Calculated properties

SnGeO₄(100) surface (Cmmm), slab thickness = 6.5 Å / PBE / electron affinity: 7.0 eV
Al₃PAs₂(112̄0) surface (P3m1), slab thickness = 8.0 Å / PBE+D3(BJ) / electron affinity: 4.2 eV
Ga₃PBi₂(100) surface (Imm2), slab thickness = 8.5 Å / LDA / electron affinity: 4.1 eV
Y₂CdZrO₆(001) surface (P2₁/c), slab thickness = 11.5 Å / PBE / electron affinity: 3.2 eV
Ga₃AsSb₂(010) surface (Imm2), slab thickness = 12.7 Å / r2SCAN / electron affinity: 4.2 eV
thallium(I) chloride(001) surface (Fm3̄m), slab thickness = 9.8 Å / PBEsol / electron affinity: 2.9 eV
titanium(IV) sulfide(110) surface (I4̄2d), slab thickness = 9.5 Å / PBEsol / electron affinity: 5.3 eV
thorite (thorium orthosilicate), (110) face, slab thickness = 5.0 Å / r2SCAN+D3(BJ)-ATM / electron affinity: 2.7 eV
InGaPAs, (11-20) film, about 8 Å thick (on the ordered crystal's own axes), with N for the outermost As / HSE06@PBE / electron affinity: 4.0 eV
WMoN2 (P3m1), (11-20) surface, 5.8 Å film / PBE / electron affinity: 3.8 eV
Mg2CdZnO4 (P3m1), (11-20) surface, 6.7 Å film / PBE / electron affinity: 4.1 eV
KNO3 phase IV (Pnma), (010) surface, 10.6 Å film / LDA / electron affinity: 4.0 eV
lithium scandate(001) surface (P4₁2₁2), slab thickness = 8.2 Å / HSE06 / electron affinity: 1.4 eV
NaLiSe (F-43m), (110) surface, 13.8 Å film / LDA (remark: doubtful: the cells may differ in a second way, such as a distortion that only some of them made, so their differences needn't come from the stated change) / electron affinity: 2.2 eV
AlGaAs₂(010) surface (Cm), slab thickness = 11.9 Å / LDA / electron affinity: 4.1 eV
AlBN2, (11-20) film, about 8 Å thick ({110} on the underlying cubic axes), with Sb for the outermost Al / PBEsol0 / electron affinity: 1.9 eV
scheelite-type zirconium germanate(001) surface, slab thickness = 10.5 Å / PBEsol / electron affinity: 3.6 eV
GaAl₂Sb₃, film, in (112̄0) orientation,, film thickness ~9 Å, {110}-oriented with respect to the parent cubic axes / PBE+D3(BJ) / electron affinity: 3.9 eV
HfZrN₂I₂ (R3m), 2D form, 1-layer slab / optB88-vdW (remark: doubtful) / electron affinity: 4.4 eV
demicheleite-(I) (BiSI) (Pnma), (010) surface, 4.2 Å film / BLYP / electron affinity: 3.7 eV [experiment: BiSI (Pnma): electron affinity 4.3 eV (film, nanostructure, UPS ionisation energy minus optical gap)]
SnS2 (Fd-3m), (001) surface, 10.4 Å film / PBEsol / electron affinity: 5.1 eV [experiment: SnS2 (2H polytype, hexagonal layered, P-3m1): electron affinity 4.16 eV (single crystal, (001) face, 300 K, IPES and XPS secondary electron cut-off)]
WSSe (P3̄m1), 2D form, 1-layer slab / SCAN (remark: doubtful) / electron affinity: 3.4 eV
hexagonal cadmium selenide(112̄0) surface, slab thickness = 4.3 Å / HSE06@PBE / electron affinity: 3.5 eV [experiment: CdSe (hexagonal, P63mc): electron affinity 4.95 eV]
Cd₂SSe(112̄0) surface (R3m), slab thickness = 6.3 Å / PBE+D3(BJ) / electron affinity: 4.0 eV